DFT results

SevenNet-0 (machine-learned potential) gives Ti4CaBa3O12 [No. 229] (remark: doubtful: the cell and its end members may not have kept one structure) an enthalpy of mixing ΔH_mix from the Pm-3m end members BaTiO3 and CaTiO3 of 9.132 meV per atom.
optB88-vdW gives the (001) surface of Mo [Im-3m] (9.5 Å film) a density of states within about 0.2 eV of the Fermi energy of 0.913 states/eV per atom.
GGA-PBE gives a neutral Hf antisite on the Zr site in Zr2Hf3N5 [No. 12] (supercell size: 30 atoms) a density of states within about 0.4 eV of the Fermi energy of 0.322 states/eV per atom.
SCAN predicts that an AlScN2(110) slab [No. 123] (t_film = 6.4 Å) has an ionization potential of 3.74 eV.
GGA-PBEsol predicts that a CuTa(11-20) slab [No. 166] (t_film = 5.5 Å) has an electron work function of 3.74 eV.
GGA-PBE gives Al2InScO6 [No. 146] a lattice parameter along the a axis of 5.151 Å, a unit-cell edge length c of 13.45 Å, a density ρ of 4.994 g cm⁻³, a mean distance to the closest neighbouring atom of 1.940 Å and an average distance between Al and its 6 nearest neighbours of 1.954 Å.
MACE-MPA-0+D3(BJ) (machine-learned potential) predicts that a (110)-oriented surface of zircon (ZrSiO4) (t_film = 4.7 Å) has a surface energy σ of 1.46 J m-2.
PBE0@PBE predicts that a nanosheet of SnPbO2 [No. 129] (1L) has a computed VBM–CBM gap of 4.17 eV.
SevenNet-l3i5 (machine-learned potential) predicts that a neutral Si antisite on the Ge site in zincblende SiGe (32-atom supercell, Ge-rich conditions) has an energy of formation of -0.11 eV.
WC gives the (100) surface of C54 TiGe2 [Fddd] (5.1 Å film) (remark: doubtful: it includes the strain energy of another functional's geometry) a surface energy σ of 1.13 J m-2.
optB88-vdW gives Ti3HfSi4 [No. 6] a density of states within about 0.4 eV of the Fermi energy of 0.395 states/eV per atom.
TPSS gives Mg6AsP2Br3 [No. 155] a computed VBM–CBM gap of 0.90 eV.
r²SCAN predicts that SnGe2Si7 [P1] has a lattice parameter along the a axis of 3.952 Å, a unit-cell parameter b of 5.598 Å, a unit-cell edge length c of 10.46 Å, a density ρ of 3.496 g cm⁻³, a mean distance to the closest neighbouring atom of 2.381 Å and an average distance between Sn and its 4 nearest neighbours of 2.560 Å.
GGA-PBEsol gives N incorporated on the O sublattice (next to 2 Nb) in K2SbNbO6 [No. 38] (x_N = 8.33%) a lattice parameter along the a axis of 7.949 Å, a unit-cell parameter b of 5.673 Å, a unit-cell edge length c of 5.673 Å, a mean dopant–neighbour distance over the 2 closest atoms of 2.026 Å and a relative change in volume per atom of 1.012 %.
GGA-PBE predicts that the (110) surface of RuIr [P4/mmm] (9.6 Å film) has a mean distance to the closest neighbouring atom of 2.647 Å, a slab thickness d between the centres of the outermost atoms of 7.528 Å and a shortest nearest-neighbor distance of 2.624 Å.
DFT-LDA predicts that a neutral Ga vacancy (site 1 of 3) in InGaN2 [P3m1] (36-atom cell) (remark: doubtful: the moment doesn't fit the electron count, so bands are partly filled on this k-mesh) has a net spin magnetisation per cell of 2.701 μB and a highest spin moment of any atom of 0.440 μB.
vdW-DF predicts that a TaTiGe2Si2(110) slab [No. 22] (t_film = 4.2 Å) has a computed VBM–CBM gap of 0.00 eV.
r²SCAN gives W2Ta2CN [No. 10] a density of states within about 0.4 eV of the Fermi energy of 0.428 states/eV per atom.
GGA-PBE gives a NbTaN2(100) slab [No. 44] (t_film = 7.2 Å) (remark: doubtful: it includes the strain energy of another functional's geometry) a surface energy σ of 3.25 J m-2.
GGA-PBE gives a neutral P antisite on the Zn site in ZrZn4P2As2 [No. 123] (supercell size: 36 atoms, reference: pure elements) (remark: doubtful: it includes the strain energy of another functional's geometry) an energy of formation of 1.00 eV.
PBE+D3(BJ) predicts that a nanosheet of VFeS2Te2 [No. 8] (1L) (remark: doubtful) has an electron work function of 4.14 eV.
RPBE gives aluminium nitride (AlN) [No. 216] a computed Eg^dir of 4.417 eV. Experimentally, AlN (F-43m) has a smallest direct gap of 5.93 eV (film, spectroscopic ellipsometry).
GGA-PBE gives a SnGeO4(100) slab [No. 65] (t_film = 6.5 Å) an ionization potential of 8.12 eV.
DFT-LDA gives a hexagonal close-packed yttrium(10-11) slab (t_film = 8.2 Å) a density of states within about 0.2 eV of the Fermi energy of 2.116 states/eV per atom.
PET-OMat-S (machine-learned potential) predicts that a CuPt-ordered AlInP2(11-20) slab (t_film = 6.1 Å) has a surface energy σ of 0.72 J m-2.
GGA-PBE gives Ga incorporated on the Sn sublattice (site 5 of 5) in Si6GeSn5 [No. 156] (1-in-15 replacement) a lattice parameter along the a axis of 4.182 Å, a unit-cell edge length c of 20.94 Å, a mean dopant–neighbour distance over the 4 closest atoms of 2.511 Å and a relative change in volume per atom of -1.329 %.
r²SCAN predicts that an AlGaInP3(010) slab [No. 44] (t_film = 5.9 Å) has a computed Eg^dir of 1.026 eV.
PBE+D3(BJ) predicts that 1T-TaS2 [P-3m1] has a lattice parameter along the a axis of 3.327 Å, a unit-cell edge length c of 5.783 Å, a density ρ of 7.342 g cm⁻³, a mean distance to the closest neighbouring atom of 2.466 Å and a mean interlayer distance of 5.783 Å. Experiment gives it a = 3.365, c = 5.897 Å (1T, subcell of a superstructure) and a density of 7.1 g/cm³ (1s, pycnometry).
HSE06@PBE gives a SC16 aluminium arsenide(001) slab (t_film = 10.4 Å) an ionization potential of 5.74 eV. In the lab, AlAs (F-43m) shows an ionisation energy of 6 eV.
DFT-LDA gives a sheet of 3R-MoSSe [R3m] (3 layers) (remark: doubtful) an ionization potential of 5.98 eV.
GGA-PBE predicts that a neutral vacancy on the Mo sublattice in MoWTaN3 [No. 156] (supercell size: 24 atoms) has a density of states within about 0.4 eV of the Fermi energy of 0.278 states/eV per atom.
GGA-PBE predicts that the (10-10) surface of Pt2CuAl6 [P-3m1] (3.6 Å film) has an electron work function of 4.21 eV.